Calculated properties

In the lab, unstrained BeO (P63mc) shows a volume of 6.90 Å³/atom (diffraction). When wurtzite BeO (uniaxial strain ∥ [0001]: +1.5%) is calculated with Tersoff (force field), the volume is 7.5 Å³/atom.

When Ga₃PAs₂ in Cm, No. 8 (uniaxial strain ∥ [010]: +2%) is calculated with GFN1-xTB (tight binding), the lowest optical phonon at the zone centre (negative if imaginary) is 54.37 cm⁻¹.

We ran PBE on CoPt in Pm-3m (remark: without LO-TO splitting) and found that its highest zone-center phonon is 196 cm-1.

We ran PBE on TiSiC₂ in R3m, No. 160 (lattice fixed to that of ZrSiC₂) and found that its electron effective mass is 0.82 m_e.

We ran rVV10 on B₃N₂P in P6₃/mmc, No. 194 and found that its formation energy is -0.11 eV/atom.

When Pb₂NbSnO₆ in P4/mmm, No. 123 (under 12 GPa) is calculated with PBEsol, the density of states at the Fermi level is 0.592 states/eV per atom.

We ran PBEsol on YAg₂ in I4/mmm, No. 139 and found that its resistivity times mean free path, ρλ (in the basal plane) is 14.99 10⁻¹⁶ Ω m² and its resistivity times mean free path, ρλ (along c) is 17.74 10⁻¹⁶ Ω m².

We ran MACE-MPA-0 (machine-learned potential) on InGaAl2AsSb3 in Pm (+1% uniaxial strain along [010]) and found that its energy relative to the unstrained cell is 0.540 meV/atom and its uniaxial stress, positive in tension is 0.586 GPa.

When InGaSSe in P-3m1 (+3.6% biaxial strain in the (0001) plane, other dimensions held) is calculated with PET-MAD-S 1.6+D3(BJ) (machine-learned potential) (remark: without LO-TO splitting), the highest zone-center phonon is 289 cm-1.

When SnSi5 in P3m1 (-1.2% biaxial strain in the (0001) plane) is calculated with TPSS, the volume is 22.1 Å³/atom.

When WHf₃O₈ in Cmmm, No. 65 is calculated with RPBE, the formation energy is -2.83 eV/atom.

We ran GFN1-xTB (tight binding) on Si3C5 in P-43m (remark: without LO-TO splitting) and found that its highest zone-center phonon is 827 cm-1.

We ran LDA on CdSnO2 in P4/nmm (at 1 GPa) and found that its hole mass (harmonic mean over directions) is 0.648 m_e.

When TiNb₂MoN₄ in P-3m1, No. 164 (ε_biax = -1% in the (0001) plane) is calculated with rev-vdW-DF2, the calculated band gap is 0.00 eV.

In the lab, KNbO3 (P4mm) shows a volume of 12.98 Å³/atom (diffraction). We ran PBE on KNbO₃ in R-3, No. 148 and found that its volume is 15.9 Å³/atom.

When CrTaO₄ in Cmcm, No. 63 is calculated with PBE, the electron effective mass is 0.88 m_e.

When TiCoCuAg in P4mm, No. 99 is calculated with PBEsol, the density of states within about 0.2 eV of the Fermi level is 0.888 states/eV per atom, the Drude plasma energy (mean over directions) is 3.728 eV, the Drude plasma energy (in the basal plane) is 4.089 eV, the Drude plasma energy (along c) is 2.871 eV, the resistivity times mean free path, ρλ (mean over directions) is 11.36 10⁻¹⁶ Ω m² and the resistivity times mean free path, ρλ (in the basal plane) is 9.635 10⁻¹⁶ Ω m².

When unstrained Tl2MnGeTe4 (I-42m) is measured, the volume is 30.70 Å³/atom (175 K, diffraction). When Tl2MnGeTe4 in I-42m (+1.2% biaxial strain in the (001) plane) is calculated with PBEsol, the volume is 29.5 Å³/atom.

We ran PET-OMat-S (machine-learned potential) on a free-standing 2D crystal of ordered W₀.₅Mo₀.₅Se₂ (+3% in-plane biaxial strain) and found that its energy relative to the unstrained cell is 22.28 meV/atom and its mean in-plane stress, positive in tension is 3.600 N/m.

Measurements on SrSnO3 (Pnma) find a volume of 13.13 Å³/atom (diffraction). We ran PBE+D3 on orthorhombic SrSnO₃ in Pnma, No. 62 and found that its volume is 13.6 Å³/atom.

We ran LDA on SnZnS₂ in R3m, No. 160 (lattice fixed to that of SnZnSe₂) and found that its electron effective mass is 0.39 m_e.

Experimentally, unstrained BaZrS3 (Pnma) has a band gap of 1.94 eV (powder). We ran PBEsol on BaZrS₃ in P6₃/mmc, No. 194 (lattice fixed to that of BaZrSe₃) and found that its calculated smallest direct gap is 0.244 eV.

We ran PBE on Pb₂Sn₂S₃Te in Pmmm, No. 47 and found that its lattice constant a is 4.291 Å, its lattice constant b is 6.095 Å, its lattice constant c is 8.606 Å, its density is 6.460 g/cm³ and its mean distance to the nearest neighbour is 2.987 Å.

We ran PBE on Ba₃Mg₂Hf₃Sb₁₀ in Amm2, No. 38 and found that its volume is 28.3 Å³/atom.